Calculated properties

AsSeI (space group P2₁/c, monoclinic) was studied in r²SCANh, where its lattice constant a equals 9.253 Å, its lattice constant b equals 4.369 Å, its lattice constant c equals 13.266 Å and its cell angle β equals 131.72 degrees.
CeMoO₄Cl (space group Pc, monoclinic) was studied in revPBE+D3, where its calculated band gap equals 0.09 eV.
α-Cd3P2 (space group P42/nmc) was studied in r²SCANh, where its energy of formation equals -0.17 eV/atom. As measured, Cd3P2 (P42/nmc) has a formation enthalpy of -120 kJ/mol, or -0.24 eV/atom (298 K, thermochemical tables).
Fe₂(SeO₃)₃ (space group P6₃/m, hexagonal) was studied in PBEsol, where its volume equals 14.2 Å³/atom. In experiments on it, the volume is 14.04 Å³/atom (293 K, diffraction).